r²SCAN predicts that the Ca-La-Sn compound CaLaSn (#139) has an intraband plasma frequency of 0.88 eV, an rms Fermi velocity ⟨v_F²⟩^(1/2) of 2.04 ×10⁵ m/s, a figure of merit ρ0λ of 143 ×10⁻¹⁶ Ω m², a lowest free-carrier plasma energy of 0.73 eV, a max. plasma freq. of 0.95 eV and a resistivity–mean free path product along the best axis of 131 ×10⁻¹⁶ Ω m².
r²SCAN predicts that the Hf-Mn-In compound Hf₃Mn₂In₃ (#189) has an intraband plasma frequency of 3.35 eV, an rms Fermi velocity ⟨v_F²⟩^(1/2) of 3.95 ×10⁵ m/s, a figure of merit ρ0λ of 19.5 ×10⁻¹⁶ Ω m², a lowest free-carrier plasma energy of 2.26 eV, a max. plasma freq. of 4.85 eV and a resistivity–mean free path product along the best axis of 10.2 ×10⁻¹⁶ Ω m².
r²SCAN gives the Y-Fe-Ga compound YFe₃Ga₂ (#191) an intraband plasma frequency of 3.94 eV, an rms Fermi velocity ⟨v_F²⟩^(1/2) of 4.14 ×10⁵ m/s, a figure of merit ρ0λ of 16.8 ×10⁻¹⁶ Ω m², a lowest free-carrier plasma energy of 2.81 eV, a max. plasma freq. of 5.55 eV and a resistivity–mean free path product along the best axis of 10.6 ×10⁻¹⁶ Ω m².
r²SCAN predicts that La3Pd4Ga4 (Immm) has an intraband plasma frequency of 3.51 eV, an rms Fermi velocity ⟨v_F²⟩^(1/2) of 4.42 ×10⁵ m/s, a figure of merit ρ0λ of 18.8 ×10⁻¹⁶ Ω m², a lowest free-carrier plasma energy of 3.19 eV, a max. plasma freq. of 3.91 eV and a resistivity–mean free path product along the best axis of 15.3 ×10⁻¹⁶ Ω m².
r²SCAN predicts that the Nb-Au-Ga compound Nb₃AuGa₂ (#65) has an intraband plasma frequency of 4.79 eV, an rms Fermi velocity ⟨v_F²⟩^(1/2) of 6.47 ×10⁵ m/s, a figure of merit ρ0λ of 14.8 ×10⁻¹⁶ Ω m², a lowest free-carrier plasma energy of 3.06 eV, a max. plasma freq. of 5.75 eV and a resistivity–mean free path product along the best axis of 11.1 ×10⁻¹⁶ Ω m².
r2SCAN+U predicts that the europium uranium fluoride Eu₂UF₈ (#139) has an intraband plasma frequency of 0.23 eV, an rms Fermi velocity ⟨v_F²⟩^(1/2) of 0.13 ×10⁵ m/s, a figure of merit ρ0λ of 133 ×10⁻¹⁶ Ω m², a lowest free-carrier plasma energy of 0.13 eV, a max. plasma freq. of 0.27 eV and a resistivity–mean free path product along the best axis of 103 ×10⁻¹⁶ Ω m².
r²SCAN predicts that the Zr-Rh compound ZrRh₂ (#194) has an intraband plasma frequency of 3.60 eV, an rms Fermi velocity ⟨v_F²⟩^(1/2) of 3.95 ×10⁵ m/s, a figure of merit ρ0λ of 16.2 ×10⁻¹⁶ Ω m², a lowest free-carrier plasma energy of 3.17 eV, a max. plasma freq. of 4.35 eV and a resistivity–mean free path product along the best axis of 9.99 ×10⁻¹⁶ Ω m².
r²SCAN predicts that the Y-Cu-Au compound Y₂CuAu (#11) has an intraband plasma frequency of 3.37 eV, an rms Fermi velocity ⟨v_F²⟩^(1/2) of 3.61 ×10⁵ m/s, a figure of merit ρ0λ of 16.9 ×10⁻¹⁶ Ω m², a lowest free-carrier plasma energy of 3.00 eV, a max. plasma freq. of 3.54 eV and a resistivity–mean free path product along the best axis of 15.4 ×10⁻¹⁶ Ω m².
r2SCAN+rVV10 gives the strontium tin arsenide Sr₂SnAs₂ (#127) an intraband plasma frequency of 3.34 eV, an rms Fermi velocity ⟨v_F²⟩^(1/2) of 5.25 ×10⁵ m/s, a figure of merit ρ0λ of 25.3 ×10⁻¹⁶ Ω m², a lowest free-carrier plasma energy of 3.26 eV, a max. plasma freq. of 3.37 eV and a resistivity–mean free path product along the best axis of 24.7 ×10⁻¹⁶ Ω m².
r²SCAN gives the calcium yttrium aluminum nitride CaY₂AlN (#123) an intraband plasma frequency of 0.81 eV, an rms Fermi velocity ⟨v_F²⟩^(1/2) of 2.55 ×10⁵ m/s, a figure of merit ρ0λ of 224 ×10⁻¹⁶ Ω m², a lowest free-carrier plasma energy of 0.67 eV, a max. plasma freq. of 1.03 eV and a resistivity–mean free path product along the best axis of 152 ×10⁻¹⁶ Ω m².
r²SCAN gives the Ir-In-Sn compound IrInSn₂ (#63) an intraband plasma frequency of 3.23 eV, an rms Fermi velocity ⟨v_F²⟩^(1/2) of 5.16 ×10⁵ m/s, a figure of merit ρ0λ of 29.1 ×10⁻¹⁶ Ω m², a lowest free-carrier plasma energy of 2.47 eV, a max. plasma freq. of 3.88 eV and a resistivity–mean free path product along the best axis of 23.7 ×10⁻¹⁶ Ω m².
r2SCAN+rVV10 gives the Ba-Bi compound BaBi (#12) an intraband plasma frequency of 1.23 eV, an rms Fermi velocity ⟨v_F²⟩^(1/2) of 3.65 ×10⁵ m/s, a figure of merit ρ0λ of 131 ×10⁻¹⁶ Ω m², a lowest free-carrier plasma energy of 0.78 eV, a max. plasma freq. of 1.50 eV and a resistivity–mean free path product along the best axis of 97.5 ×10⁻¹⁶ Ω m².
r²SCAN predicts that the lanthanum iridium gallium germanide La₂Ir₄GaGe₃ (#115) has an intraband plasma frequency of 3.69 eV, an rms Fermi velocity ⟨v_F²⟩^(1/2) of 4.02 ×10⁵ m/s, a figure of merit ρ0λ of 15.9 ×10⁻¹⁶ Ω m², a lowest free-carrier plasma energy of 2.51 eV, a max. plasma freq. of 4.15 eV and a resistivity–mean free path product along the best axis of 13.0 ×10⁻¹⁶ Ω m².
r²SCAN gives La3Mg2Zn9 (Immm) an intraband plasma frequency of 2.77 eV, an rms Fermi velocity ⟨v_F²⟩^(1/2) of 3.19 ×10⁵ m/s, a figure of merit ρ0λ of 24.1 ×10⁻¹⁶ Ω m², a lowest free-carrier plasma energy of 2.24 eV, a max. plasma freq. of 3.35 eV and a resistivity–mean free path product along the best axis of 17.0 ×10⁻¹⁶ Ω m².
r²SCAN gives the calcium copper gold arsenide Ca₂CuAuAs₂ (#187) an intraband plasma frequency of 0.66 eV, an rms Fermi velocity ⟨v_F²⟩^(1/2) of 4.75 ×10⁵ m/s, a figure of merit ρ0λ of 623 ×10⁻¹⁶ Ω m², a lowest free-carrier plasma energy of 0.24 eV, a max. plasma freq. of 0.79 eV and a resistivity–mean free path product along the best axis of 456 ×10⁻¹⁶ Ω m².
r²SCAN gives the Ca-Pt-Zn compound CaPt₂Zn₉ (#141) an intraband plasma frequency of 3.75 eV, an rms Fermi velocity ⟨v_F²⟩^(1/2) of 4.06 ×10⁵ m/s, a figure of merit ρ0λ of 16.3 ×10⁻¹⁶ Ω m², a lowest free-carrier plasma energy of 3.68 eV, a max. plasma freq. of 3.88 eV and a resistivity–mean free path product along the best axis of 15.4 ×10⁻¹⁶ Ω m².
r²SCAN gives the Ca-Ir-Pd-Ga compound CaIrPdGa₂ (#129) an intraband plasma frequency of 4.45 eV, an rms Fermi velocity ⟨v_F²⟩^(1/2) of 6.27 ×10⁵ m/s, a figure of merit ρ0λ of 16.1 ×10⁻¹⁶ Ω m², a lowest free-carrier plasma energy of 4.20 eV, a max. plasma freq. of 4.57 eV and a resistivity–mean free path product along the best axis of 14.8 ×10⁻¹⁶ Ω m².
r²SCAN gives the scandium hafnium iron silicide ScHf₂Fe₄Si₄ (#12) an intraband plasma frequency of 1.71 eV, an rms Fermi velocity ⟨v_F²⟩^(1/2) of 2.92 ×10⁵ m/s, a figure of merit ρ0λ of 51.4 ×10⁻¹⁶ Ω m², a lowest free-carrier plasma energy of 1.08 eV, a max. plasma freq. of 2.50 eV and a resistivity–mean free path product along the best axis of 26.0 ×10⁻¹⁶ Ω m².
r²SCAN predicts that Sc4HfZr3N8 (R-3m) has an intraband plasma frequency of 6.22 eV, an rms Fermi velocity ⟨v_F²⟩^(1/2) of 8.56 ×10⁵ m/s, a figure of merit ρ0λ of 11.3 ×10⁻¹⁶ Ω m², a lowest free-carrier plasma energy of 5.99 eV, a max. plasma freq. of 6.34 eV and a resistivity–mean free path product along the best axis of 11.0 ×10⁻¹⁶ Ω m².
r²SCAN gives Fe2GaSi (P4/mmm) an intraband plasma frequency of 5.18 eV, an rms Fermi velocity ⟨v_F²⟩^(1/2) of 3.95 ×10⁵ m/s, a figure of merit ρ0λ of 8.85 ×10⁻¹⁶ Ω m², a lowest free-carrier plasma energy of 4.81 eV, a max. plasma freq. of 5.36 eV and a resistivity–mean free path product along the best axis of 8.39 ×10⁻¹⁶ Ω m².
r²SCAN predicts that the Sc-Rh-Pd-Ag compound Sc₄Rh₂PdAg (#166) has an intraband plasma frequency of 4.82 eV, an rms Fermi velocity ⟨v_F²⟩^(1/2) of 5.19 ×10⁵ m/s and a figure of merit ρ0λ of 11.4 ×10⁻¹⁶ Ω m².
r²SCAN gives the Ca-Ni compound Ca₅Ni₄ (#12) an intraband plasma frequency of 2.80 eV, an rms Fermi velocity ⟨v_F²⟩^(1/2) of 3.68 ×10⁵ m/s, a figure of merit ρ0λ of 25.3 ×10⁻¹⁶ Ω m², a lowest free-carrier plasma energy of 2.44 eV, a max. plasma freq. of 3.23 eV and a resistivity–mean free path product along the best axis of 18.4 ×10⁻¹⁶ Ω m².
r²SCAN gives the Sc-Cd compound ScCd₃ (#194) an intraband plasma frequency of 4.50 eV, an rms Fermi velocity ⟨v_F²⟩^(1/2) of 5.46 ×10⁵ m/s, a figure of merit ρ0λ of 14.4 ×10⁻¹⁶ Ω m², a lowest free-carrier plasma energy of 4.47 eV, a max. plasma freq. of 4.56 eV and a resistivity–mean free path product along the best axis of 13.0 ×10⁻¹⁶ Ω m².
r2SCAN+rVV10 gives the tantalum telluride TaTe₂ (#42) an intraband plasma frequency of 0.56 eV, an rms Fermi velocity ⟨v_F²⟩^(1/2) of 1.97 ×10⁵ m/s, a figure of merit ρ0λ of 373 ×10⁻¹⁶ Ω m², a lowest free-carrier plasma energy of 0.24 eV, a max. plasma freq. of 0.77 eV and a resistivity–mean free path product along the best axis of 274 ×10⁻¹⁶ Ω m². Experiment gives TaTe2 (C2/m) a plasma energy of 2.83 eV (in the basal plane, 300 K, ab-plane reflectance).
r²SCAN predicts that the sodium lead osmium oxide NaPb₂OsO₆ (#14) has an intraband plasma frequency of 1.54 eV, an rms Fermi velocity ⟨v_F²⟩^(1/2) of 2.06 ×10⁵ m/s, a figure of merit ρ0λ of 46.4 ×10⁻¹⁶ Ω m², a lowest free-carrier plasma energy of 1.40 eV, a max. plasma freq. of 1.67 eV and a resistivity–mean free path product along the best axis of 39.7 ×10⁻¹⁶ Ω m².
r²SCAN predicts that the Pd-Cu-Al compound Pd₆CuAl₅ (#71) has an intraband plasma frequency of 7.03 eV, an rms Fermi velocity ⟨v_F²⟩^(1/2) of 8.90 ×10⁵ m/s, a figure of merit ρ0λ of 9.23 ×10⁻¹⁶ Ω m², a lowest free-carrier plasma energy of 6.73 eV, a max. plasma freq. of 7.44 eV and a resistivity–mean free path product along the best axis of 8.43 ×10⁻¹⁶ Ω m².
r²SCAN gives In5Sn (R32) an intraband plasma frequency of 8.92 eV, an rms Fermi velocity ⟨v_F²⟩^(1/2) of 13.1 ×10⁵ m/s, a figure of merit ρ0λ of 8.39 ×10⁻¹⁶ Ω m², a lowest free-carrier plasma energy of 8.18 eV, a max. plasma freq. of 9.27 eV and a resistivity–mean free path product along the best axis of 7.99 ×10⁻¹⁶ Ω m².
r²SCAN predicts that the Hf-Au compound Hf₃Au (#223) has an intraband plasma frequency of 3.88 eV, an rms Fermi velocity ⟨v_F²⟩^(1/2) of 4.01 ×10⁵ m/s and a figure of merit ρ0λ of 14.0 ×10⁻¹⁶ Ω m².
r²SCAN gives Zr₂CrIr₂CuAl₂ (#115) an intraband plasma frequency of 2.74 eV, an rms Fermi velocity ⟨v_F²⟩^(1/2) of 4.54 ×10⁵ m/s, a figure of merit ρ0λ of 30.7 ×10⁻¹⁶ Ω m², a lowest free-carrier plasma energy of 2.09 eV, a max. plasma freq. of 3.72 eV and a resistivity–mean free path product along the best axis of 17.8 ×10⁻¹⁶ Ω m².
r²SCAN gives tetragonal NbRu an intraband plasma frequency of 6.58 eV, an rms Fermi velocity ⟨v_F²⟩^(1/2) of 4.78 ×10⁵ m/s, a figure of merit ρ0λ of 5.90 ×10⁻¹⁶ Ω m², a lowest free-carrier plasma energy of 6.31 eV, a max. plasma freq. of 7.10 eV and a resistivity–mean free path product along the best axis of 5.33 ×10⁻¹⁶ Ω m².
r²SCAN gives ordered TiCu₂Ga₀.₅Al₀.₅ (#123) an intraband plasma frequency of 4.60 eV, an rms Fermi velocity ⟨v_F²⟩^(1/2) of 5.20 ×10⁵ m/s, a figure of merit ρ0λ of 12.4 ×10⁻¹⁶ Ω m², a lowest free-carrier plasma energy of 4.48 eV, a max. plasma freq. of 4.84 eV and a resistivity–mean free path product along the best axis of 11.4 ×10⁻¹⁶ Ω m².
r²SCAN predicts that the Ca-Co-Zn compound CaCoZn (#8) has an intraband plasma frequency of 3.42 eV, an rms Fermi velocity ⟨v_F²⟩^(1/2) of 5.43 ×10⁵ m/s, a figure of merit ρ0λ of 24.8 ×10⁻¹⁶ Ω m², a lowest free-carrier plasma energy of 1.99 eV, a max. plasma freq. of 4.25 eV and a resistivity–mean free path product along the best axis of 16.0 ×10⁻¹⁶ Ω m².